First-principles data

Y2NiCd (P2_1/m) (on the lattice of Y2NiZn) was studied in DFT (PBEsol), where its density of states within about 0.2 eV of the Fermi energy equals 0.796 states/eV per atom.
LiHfRhSn (F-43m) was studied in DFT (LDA) (remark: without LO-TO splitting), where its highest-frequency Γ mode without LO–TO splitting equals 400 cm⁻¹.
Within DFT (LDA), MgCd4Zn3S8 (P3m1) (+1.6% uniaxial strain along [0001]) is found to have an orientationally averaged effective hole mass (harmonic average) of 0.439 m_e.
Within DFT (PBEsol), silica (SiO2) (P2_1) (remark: doubtful) is found to have an orientationally averaged effective hole mass (harmonic average) of 2.370 m_e.
Ti3IrCo2 (P-3m1) (+1% uniaxial strain along [1-100]) was studied in MACE-MPA-0 (machine-learned potential), where its E_strained − E_unstrained equals 0.509 meV/atom and its uniaxial stress (tension positive) equals 1.167 GPa.
Within r2SCAN+rVV10, CuSn2Zn3O6 (P4mm) is found to have an E_form of -1.2 eV per atom.
Within HSE06+D3, silicon tetrabromide (SiBr4) (C2/c) (at 8 GPa) is found to have a calculated bandgap of 5.1 eV.
Co7GeSi6 (P4/mmm) was studied in DFT (r2SCAN), where its total magnetic moment per atom equals 0.4 Bohr magnetons per atom.
Fe7Ga3 (C2/m) was studied in r2SCAN+rVV10, where its total magnetic moment per atom equals 1.7 Bohr magnetons per atom.
Within hybrid DFT (HSE06), Zr6MoWN12 (Cm) is found to have a calculated bandgap of 2.5 eV.
RbLuO2 (R-3m) was studied in SevenNet-l3i5+D3(BJ) (machine-learned potential), where its cell volume per atom equals 16 Å³ per atom. In the lab, it shows a volume of 15.98 Å³/atom (diffraction).
Within DFT (PBEsol), Mg2Zn5O7 (Imm2) is found to have an E_form of -1.8 eV per atom.
ZnTiGa2 (P4/mmm) was studied in PET-MAD-S 1.6 (machine-learned potential), where its E_form equals -0.4 eV per atom.
CoIrAgCu (Pmm2) was studied in SevenNet-0 (machine-learned potential), where its E_form equals 0.3 eV per atom.
Within DFT (PBEsol), Sn4NO (I4_1md) is found to have a ρ of 6.439 g cm⁻³, a mean nearest-neighbor separation of 2.256 Å, a unit-cell edge length a of 9.188 Å, a length of lattice vector c of 6.169 Å and a mean bond length between the Sn site and its 3 nearest neighbours of 2.491 Å.
Within vdW-DF, double perovskite strontium yttrium tantalate is found to have a calculated bandgap of 3.9 eV. In the lab, it shows a band gap of 4.7 eV (powder, diffuse reflectance).